Simulation summary

Task: estimate the PBE result for Co4HfGe2 [P42/mnm] (spin-unpolarized).
Answer: K0 191 GPa

Q: What does r2SCAN+U give for CrMgK2F6 [P42/mmc]?
A: The formation energy from the elements is -3.21 eV per atom.

Task: estimate the r2SCAN result for body-centered orthorhombic BeH2.
Answer: calculated density 0.78 g/cm³, formation energy ΔEcp relative to the most competing phases -90 meV per atom and cohesive energy Ec 2.91 eV per atom
Experimentally, BeH2 (amorphous) has a density of 0.65 g/cm³ (298 K).

Task: estimate the r2SCAN+U+rVV10 fit to orders result for KYCo2O5 [P4/mmm].
Answer: Curie–Weiss temperature ΘCW from exchange parameters fitted to magnetic orderings -1555 K

Task: estimate the r2SCAN result for Mn2La2SiO7 [P-421m].
Answer: computed smallest direct band-gap energy Eg,dir 2.89 eV

Task: estimate the an optimally tuned hybrid (PBE-based, with a spin-orbit correction) result for NaRbO [P4/nmm].
Answer: computed energy difference ΔEg between the smallest direct and fundamental band gaps using the optimally tuned (OT) hybrid 0.11 eV

Q: What does RPBE give for Mn5Si3-type Zr5Si3 [P63/mcm] (compare: mixture)?
A: The volume calculated with the RPBE functional is 19.66 Å^3/atom and the RPBE formation energy is -0.812 eV per atom.
In experiments on Zr5Si3 (P63/mcm), the volume is 18.71 Å³/atom (diffraction) and the formation enthalpy is -138 kcal/mol (298 K).

Task: estimate the optB86b-vdW result for SrRbBr3 [Cmcm].
Answer: formation energy from the elements -2.06 eV per atom